Simulation summary

[GGA-PBEsol] TiNbSi2 (Immm), -3.6% uniaxial strain along [010]: volume = 15 Å^3/atom
[r2SCAN0] cubic gallium(III) arsenide, -1% biaxial strain in the (001) plane: computed Eg (direct) = 1.868 eV; vs observed: unstrained GaAs (sphalerite, F-43m): band gap 1.42 eV (298 K)
[GFN1-xTB (tight binding)] Ga3AlP2As2 (Pmm2), -1% uniaxial strain along [001]: volume = 23 Å^3/atom
[PBE0] Hf2SSe3 (P3m1): computed band gap = 1.6 eV; vs observed: Hf2SSe3 (alloy, P-3m1): band gap 1.35 eV (300 K, optical absorption edge)
[PW91] tantalum(IV) sulfide, atomically thin sheet: average DOS within approximately ±0.2 eV of the Fermi level = 0.531 states/eV per atom
[DFT-LDA] P, sheet: IP = 6.5 eV
[GW (G₀W₀@PBE)] marcasite-type ruthenium diarsenide, at 16 GPa: computed band gap = 0.8 eV; vs observed: RuAs2 (Pnnm) at ambient pressure: band gap 0.69 eV (powder, temperature-dependent resistivity)
[GGA-PBEsol] OsSnO (Pmn21), +2.4% biaxial strain in the (001) plane: unit-cell parameter a = 2.964 Å, b-axis lattice constant = 5.260 Å, unit cell dimension c = 5.994 Å, theoretical density = 11.55 g cm⁻³, average nearest-neighbor distance ⟨dNN⟩ = 2.144 Å, shortest O–neighbor distance in the first coordination shell = 2.084 Å
[PET-MAD-S 1.6 (machine-learned potential)] InGaSe2 (P3m1) (remark: doubtful: it includes the strain energy of another functional's geometry): ΔEf = -0.7 eV atom⁻¹
[r²SCAN] WAl2 (Fm-3m): theoretical density = 7.056 g cm⁻³, average nearest-neighbor distance ⟨dNN⟩ = 2.629 Å, unit-cell parameter a = 6.072 Å, W-site bond length averaged over the 8 nearest neighbours = 2.629 Å
[PW91] MgHgSe2 (P3m1): volume = 29 Å^3/atom
[r²SCAN] CoPd (P3m1): computed band gap = 0.0 eV; vs observed: Pd0.5Co0.5 (alloy): band gap 0 eV (metallic, no gap)
[GGA-PBEsol] Fe4SbAs (P4mm): average DOS within approximately ±0.2 eV of the Fermi level = 0.949 states/eV per atom, electron spin polarization in an energy window around EF = -49.07 %, largest atomic spin magnetic moment = 2.482 Bohr magnetons
[GFN1-xTB (tight binding)] SiGe (R-3m), +2% biaxial strain in the (0001) plane: volume = 24 Å^3/atom
[HSE06@PBE] cubic strontium difluoride, -0.8% biaxial strain in the (110) plane: computed Eg (direct) = 9.210 eV
[GGA-PBEsol] Be2ZnCdO4 (Pm), -0.5% uniaxial strain along [100]: volume = 10 Å^3/atom
[optB88-vdW] W4Se5Te3 (Pm): computed Eg (direct) = 0.994 eV
[GGA-PBEsol] RuMnO4 (Cmmm) (remark: doubtful): magnetization M = 0.3 Bohr magnetons per atom
[GGA-PBE] BeZn2 (Amm2): longest Zn–neighbour distance in the first coordination sphere = 2.882 Å
[MACE-MPA-0 (machine-learned potential)] Pd4GeSi (P-6): ΔEf = -0.6 eV atom⁻¹
[rigid-ion Morse (force field)] rutile stannic oxide, +2% uniaxial strain along [001]: volume = 12 Å^3/atom; vs observed: unstrained SnO2 (P42/mnm): volume 11.97 Å³/atom (diffraction)
[GGA-PBEsol] Zn2SeS (P-4m2), +1% biaxial strain in the (001) plane: strain energy Es = 0.937 meV per atom, mean in-plane stress (negative in compression) = 0.795 GPa
[GGA-PBE] Sb2Se2Te, atomically thin sheet, +1.5% biaxial strain in its plane (remark: doubtful): IP = 5.1 eV
[r2SCAN+rVV10] epsilon-gallium(II) telluride (P-6m2): volume = 30 Å^3/atom; vs observed: GaTe (C2/m): volume 29.94 Å³/atom (diffraction)
[GGA-PBE] TiSiC2 (P3m1): elastic constant C13 = 102.1 GPa, elastic constant C33 = 351.6 GPa, elastic constant C44 = 48.04 GPa, νH = 0.303, isotropic aggregate VP = 9.104 km/s, transverse wave speed cT in a polycrystalline solid = 4.835 km/s
[GGA-PBE] Ga8PAs7 (Cm), +1.8% shear strain between [001] and [010]: strain energy Es = 1.059 meV per atom, σ_shear = 0.808 GPa
[PW91] niobium mononitride (Fm-3m): bulk modulus B = 309 GPa; vs observed: bulk modulus 348 GPa
[MACE-MPA-0 (machine-learned potential)] AuTe2I (Pmma), +1.5% biaxial strain in the (010) plane: volume = 35 Å^3/atom; vs observed: unstrained AuTe2I (Pmma): volume 30.24 Å³/atom (diffraction)
[PBE+rVV10L] GeInSbTe4, atomically thin sheet (remark: doubtful): conduction band minimum below the vacuum level = 4.9 eV
[PBE+D3] trigonal Se (P3221), -3.6% biaxial strain in the (10-10) plane: volume = 25 Å^3/atom; vs observed: unstrained Se (P3121): volume 27.26 Å³/atom (diffraction)
[GGA-PBEsol] SbAlPAs (Pmm2): ΘD (elastic) = 292.2 K
[GGA-PBEsol] CoNi4Cu5 (P-6m2), at 10 GPa: magnetization M = 0.2 Bohr magnetons per atom